C14H8F16I2N2 (P-1): calculated and measured properties

Volume. Calculations give 12.12 Å³/atom with r2SCAN+rVV10. Measurements give 12.67 Å³/atom (90 K, diffraction).